DFT results

| compound | space group | case | theory | remark | result | experiment |
|---|---|---|---|---|---|---|
| Ge3STe2 | Cm | - | DFT (r2SCAN) | - | transverse wave speed c$_T$ in a polycrystalline solid 1.783 km s⁻¹; Debye temperature from elastic wave velocities 199.3 K | - |
| orthorhombic PdK$_2$Se$_2$ | Cmc2$_1$, #36 | - | OFR2 | - | volume 27 Å³/atom | - |
| orthorhombic PbCdAu$_6$ | Pmm2, #25 | - | DFT (r2SCAN) | without LO-TO splitting | highest optical phonon frequency at Γ 142 cm^-1 | - |
| Gd2Cu2In | P4/mbm | - | DFT (PBEsol) | - | elastic tensor component C$_{33}$ 96.04 GPa; elastic tensor component C$_{44}$ 45.78 GPa; largest single-site spin moment (m$_{max}$) 7.047 μB; ν$_{VRH}$ 0.311; longitudinal wave velocity of the polycrystalline aggregate 3.668 km s⁻¹; transverse wave speed c$_T$ in a polycrystalline solid 1.920 km s⁻¹ | ordered moment 7 μB (for Gd, 2 K, saturation magnetisation per Gd) |
| orthorhombic Sc$_2$SrO$_4$ | Ama2, #40 | - | DFT (PBEsol) | - | calculated band gap 3.6 eV | - |
| orthorhombic CuFeNb$_3$ | Fmmm, #69 | - | DFT (PBEsol) | - | density of states N(E) averaged over approximately E$_F$ ± 0.2 eV 1.198 states/eV per atom | - |
| triclinic C$_{18}$H$_4$Cl$_4$As$_4$S$_4$ | P-1, #2 | - | r2SCAN+D4 | doubtful | hole effective mass m$_h$* harmonically averaged over directions 2.527 mₑ | - |
| Al4ZrGeS10 | Amm2 | -1% biaxial strain in the (100) plane | DFT (PBEsol) | - | electron effective mass 0.77 mₑ | - |
| monoclinic AgCeCa$_2$S$_4$ | P2/m, #10 | - | hybrid DFT (HSE06) | - | net spin moment 0.1 Bohr magnetons per atom | - |
| rhombohedral Hf$_2$V$_2$C$_3$ | R3m, #160 | - | DFT (r2SCAN) | - | calculated band gap 0.0 eV | - |
| trigonal In$_2$AgAu | P3m1, #156 | at 1 gigapascals | DFT (PBEsol) | - | volume 20 Å³/atom | - |
| cubic Sn$_4$Cu$_3$SrO$_{12}$ | Im-3, #204 | - | revTPSS | - | largest single-site spin moment (m$_{max}$) 0.619 μB | - |
| orthorhombic Ni$_2$RhCr | F222, #22 | biaxial ε$_∥$ = +1.2%, (001) plane | DFT (r2SCAN) | doubtful | volume 12 Å³/atom | - |
| tetragonal B$_2$In$_3$N$_4$P | I-4m2, #119 | - | hybrid DFT (HSE06) | - | calculated direct band gap 0.773 eV | - |
| monoclinic Ga$_5$InZn$_2$Sr$_2$ | C2, #5 | - | GAM | - | density of states N(E) averaged over approximately E$_F$ ± 0.2 eV 0.310 states/eV per atom | - |
| CsSnBr3 | P4/mbm | - | DFT (PBEsol) | - | onset energy of strong light absorption (abs. coeff. 10/μm) 1.905 eV; reflectivity at 589 nm 26.73 %; n at 589 nm 2.877; absorption index k at 589 nm 0.822; n at 193 nm 1.777; absorption index k at 193 nm 0.704 | - |
| orthorhombic CuCd$_5$ | Pmmm, #47 | - | SCAN+rVV10 | doubtful: it includes the strain energy of another functional's geometry | formation energy from the elements 0.1 eV per atom | - |
| orthorhombic Cd$_6$La$_2$SiGe | Amm2, #38 | - | SG4 | - | density of states N(E) averaged over approximately E$_F$ ± 0.2 eV 0.288 states/eV per atom | - |
| cubic Rh$_3$Ir | Pm-3m, #221 | - | hybrid DFT (HSE06) | - | volume 14 Å³/atom | - |
| hexagonal SrNaSb | P6$_3$/mmc, #194 | uniaxial strain ε = -0.5% along [1-100] | PET-MAD-S 1.6 (machine-learned potential) | - | energy relative to the unstrained structure -0.039 meV/atom; applied uniaxial stress (σ > 0 for tension) 0.028 GPa | - |
| alpha-Ti | - | - | hybrid DFT (HSE06) | - | density of states N(E) averaged over approximately E$_F$ ± 0.2 eV 0.519 states/eV per atom; average v$_F$ 4.775 10⁵ m/s | - |
| tetragonal Ti$_3$SnPb$_2$O$_9$ | P4/mmm, #123 | at 4 gigapascals | MACE-MPA-0 (machine-learned potential) | - | volume 12 Å³/atom | - |
| In2BSbAs2 | Imm2 | - | DFT (r2SCAN) | - | ρ 5.679 g/cm³; mean NN distance 2.460 angstrom; unit cell dimension a 4.038 angstrom; unit-cell edge length b 4.071 angstrom; unit-cell edge length c 18.22 angstrom; Sb-site bond length averaged over the 2 nearest neighbours 2.372 angstrom | - |
| tetragonal PbCdSeTe | P4/nmm, #129 | cell parameters taken from CdHgSeTe | DFT (r2SCAN) | - | mean NN distance 2.821 angstrom; Pb-site bond length averaged over the 6 nearest neighbours 3.137 angstrom | - |